{"formula": "NbMo5N3", "sg": "P3m1", "xc": "r²SCAN", "volumetric mass density [g/cm^3]": 9.293, "average nearest-neighbor distance [Å]": 2.147, "length of lattice vector a [Å]": 2.892, "length of lattice vector c [Å]": 15.16, "mean bond length between the Nb site and its 3 nearest neighbours [Å]": 2.195}
{"formula": "AlB2N3", "sg": "Cm", "case": "P = 3 GPa", "xc": "GLLB-SC", "calculated Eg [eV]": 4.43}
{"formula": "ZnS", "sg": "P3m1", "xc": "Stillinger-Weber (force field)", "average volume per atom [Å3/atom]": 19.7, "measured": "ZnS (P63mc): volume 19.81 Å³/atom (diffraction)"}
{"formula": "GaAl4N2As3", "sg": "R3m", "xc": "GGA-PBEsol", "heat of formation [eV per atom]": -0.35}
{"formula": "Ta2O5", "sg": "Cmmm", "xc": "GGA-PBEsol", "average volume per atom [Å3/atom]": 13.8, "measured": "Ta2O5 (Pmmm): volume 12.73 Å³/atom (diffraction)"}
{"formula": "Pd5Co2SiGe3", "sg": "P3m1", "xc": "GGA-PBEsol", "electronic DOS in a window of about ±0.4 eV centered on the Fermi energy [states/eV per atom]": 0.570}
{"formula": "FeIr7", "sg": "Fm-3m", "xc": "r²SCAN", "electronic DOS in a window of about ±0.4 eV centered on the Fermi energy [states/eV per atom]": 0.849, "maximum local spin moment [μB]": 3.388}
{"formula": "L12 Fe3Pt", "sg": "Pm-3m", "case": "parallel magnetic moments", "xc": "mBEEF", "average volume per atom [Å3/atom]": 12.8, "measured": "Fe3Pt (Pm-3m): volume 12.97 Å³/atom (diffraction)"}
{"formula": "In3GaAl3P7", "sg": "R3m", "case": "biaxially strained by -2% in the (0001) plane", "xc": "GGA-PBEsol", "conduction-band effective mass [m₀]": 0.35}
{"formula": "GeSc2S2Te2", "sg": "Imm2", "case": "+0.75% uniaxial deformation along [010]", "xc": "PBE0", "calculated Eg [eV]": 0.77}
{"formula": "Na2HfTaO6", "sg": "P4/mmm", "xc": "GGA-PBEsol", "heat of formation [eV per atom]": -2.63}
{"formula": "Hf4FeZn", "sg": "P4/mmm", "xc": "GGA-PBEsol", "average volume per atom [Å3/atom]": 18.0}
{"formula": "Ti6PdPt", "sg": "Pm-3", "xc": "GGA-PBEsol", "min. optical phonon freq. at Γ (imag. as negative) [1/cm]": 125.5}
{"formula": "SnSb3", "sg": "R-3m", "case": "+1% uniaxial deformation along [11-20]", "xc": "r²SCAN", "length of lattice vector a [Å]": 8.624, "length of lattice vector c [Å]": 11.39, "volumetric mass density [g/cm^3]": 6.532, "average nearest-neighbor distance [Å]": 2.903, "shortest bond length from Sn to its first coordination sphere [Å]": 2.983, "d_max from Sn to its first coordination shell [Å]": 3.313}
{"formula": "VCuAl", "sg": "P4/nmm", "xc": "PET-OMAD-S (machine-learned potential)", "compression modulus [GPa]": 137}
{"formula": "beta-KrF2", "sg": "P42/mnm", "case": "at 2 GPa", "xc": "rev-vdW-DF2", "calculated Eg [eV]": 2.34}
{"formula": "La3PdNi2", "sg": "P4/mmm", "xc": "r2SCAN+rVV10", "average volume per atom [Å3/atom]": 22.5}
{"formula": "In2Ge2O7", "sg": "C2/m", "case": "at 9 GPa", "xc": "DSH", "calculated smallest valence-to-conduction band gap at the same k-point [eV]": 5.676, "measured": "In2Ge2O7 (C2/m) at ambient pressure: band gap 4.43 eV"}
{"formula": "Co2Ag2Rh3", "sg": "Cm", "xc": "HSE", "remark": "doubtful: the cell isn't fully relaxed", "average volume per atom [Å3/atom]": 14.7}
{"formula": "C6H18SSi2", "sg": "C2/c", "case": "P = 2 GPa", "xc": "HSE06+D3", "calculated smallest valence-to-conduction band gap at the same k-point [eV]": 6.445}
{"formula": "1T-Nb2CS2", "sg": "P-3m1", "xc": "HSEsol", "calculated Eg [eV]": 0.00, "measured": "Nb2CS2 (MXene): band gap 0 eV (a metal, no gap)"}
{"formula": "Zr8Cr", "sg": "I4/mmm", "xc": "GGA-PBEsol", "min. optical phonon freq. at Γ (imag. as negative) [1/cm]": -40.65}
{"formula": "MgScHf", "sg": "I4mm", "xc": "GGA-PBEsol", "electronic DOS in a window of about ±0.2 eV centered on the Fermi energy [states/eV per atom]": 0.778, "average electron speed at the Fermi level [10⁵ m/s]": 2.751, "isotropic shear modulus μ (Hill approximation) [GPa]": 39.40, "Young's modulus (Voigt–Reuss–Hill average) [GPa]": 98.21, "stiffness matrix element C11 [GPa]": 124.9, "stiffness matrix element C12 [GPa]": 27.78}
{"formula": "HfNbCoSi2", "sg": "C2/m", "xc": "PET-OMat-S (machine-learned potential)", "average volume per atom [Å3/atom]": 14.9}